crystal & space group & system & method & remark & result & experiment \\
\hline
triclinic CrCu$_6$O$_8$ & #2 & - & HSE06 & - & computed band gap E$_g$ 1.35 eV & - \\
trigonal Ta$_2$MgBa$_3$O$_9$ & #164 & - & r2SCAN & - & mean atomic volume 13.7 Å³ per atom & volume 13.65 Å³/atom (diffraction) \\
δ-TiN & - & - & r2SCAN & - & shear modulus 202.3 GPa; E 495 GPa & shear modulus 173 GPa (Brillouin scattering), Young's modulus 345 GPa \\
HgBeTe2 & I-42d & - & r2SCAN+rVV10 & - & net spin moment 0.00 μ_B/atom & - \\
Rb2KAsBr6 & Fm-3m & - & r2SCAN & - & formation energy per atom -1.36 eV atom⁻¹ & - \\
tetragonal BeZn$_4$S$_5$ & #82 & - & HSE06 & - & computed minimum direct band gap 3.94 eV & - \\
rhombohedral GaV$_8$ & #148 & (3$\bar{1}$$\bar{2}$1) slab & r2SCAN & - & vacuum work function 3.77 eV & - \\
orthorhombic Ga$_2$Ca$_5$N$_4$ & #64 & - & r2SCAN & - & formation energy per atom -0.93 eV atom⁻¹ & - \\
hexagonal Mg$_3$BN$_3$ & #194 & - & PBEsol & - & computed minimum direct band gap 1.31 eV & - \\
columbite-type V$_2$NiO$_6$ & #60 & - & PBEsol+DMFT at 600 K & - & magnetic-ion contribution to the states at the poorer edge of that gap 4 % & - \\
tetragonal Ag$_3$SbO$_4$ & #91 & - & r2SCAN+rVV10 & - & mass density 7.72 g/cm^3; formation energy with respect to competing phases 5 meV per atom; E$_{coh}$ 3.77 eV atom⁻¹ & - \\
monoclinic FeZnSi$_2$O$_6$ & #15 & - & r2SCAN+U, by a search for non-collinear orders & - & net moment μ$_{net}$ with unconstrained spin directions 0.00 μB per formula unit & - \\
trigonal GaFe$_4$Mn & #164 & (01$\bar{1}$2) slab & r2SCAN & - & surface energy 2.07 J m⁻² & - \\
Ba2NiZn & Amm2 & - & r2SCAN & - & formation energy per atom -0.05 eV atom⁻¹ & - \\
NiAs-type IrSn & P63/mmc & - & r2SCAN & - & shear modulus 63 GPa; E 168 GPa & - \\
Sc12Co6Ga & Im-3 & - & r2SCAN & - & bulk modulus 76 GPa & - \\
ErMoB4 & Pbam & - & HSE06 & 4f levels left out & computed band gap E$_g$ 0.53 eV & - \\
gamma-Ti$_3$O$_5$ & - & - & r2SCAN+DMFT at 600 K with a fixed double counting & - & magnetic-ion contribution to the states at the poorer edge of the DMFT gap (0 if there is no gap or a wide band sets it) 0.00 % & - \\
orthorhombic Rh$_5$Sr$_2$B$_4$ & #69 & - & r2SCAN & - & bulk modulus 162 GPa & - \\
YSi2 & P6/mmm & - & the RPA on formation and cohesion (on r2SCAN's orbitals) & - & cohesive energy E$_{coh}$ from ACFDT-RPA 4.90 eV atom⁻¹; RPA energy of formation ΔE$_f$ -0.50 eV atom⁻¹ & - \\
cubic Co$_5$O$_8$ & #216 & - & r2SCAN & - & mass density 5.58 g/cm^3; formation energy with respect to competing phases 59 meV per atom; E$_{coh}$ 4.78 eV atom⁻¹; total density of states (TDOS) at E$_F$ 0.75 per eV per atom & - \\
rhombohedral CrFeO$_3$ & #161 & - & r2SCAN & - & computed band gap E$_g$ 1.40 eV & CrFeO3 (alloy, R-3c): band gap 1.67 eV (diffuse reflectance at room temperature) \\
tetragonal Ga$_5$Pr & #139 & spin-restricted & r2SCAN & - & formation energy per atom -0.43 eV atom⁻¹ & - \\
tetragonal GaInN$_2$ & #122 & (102) slab & r2SCAN & - & surface energy 1.72 J m⁻² & - \\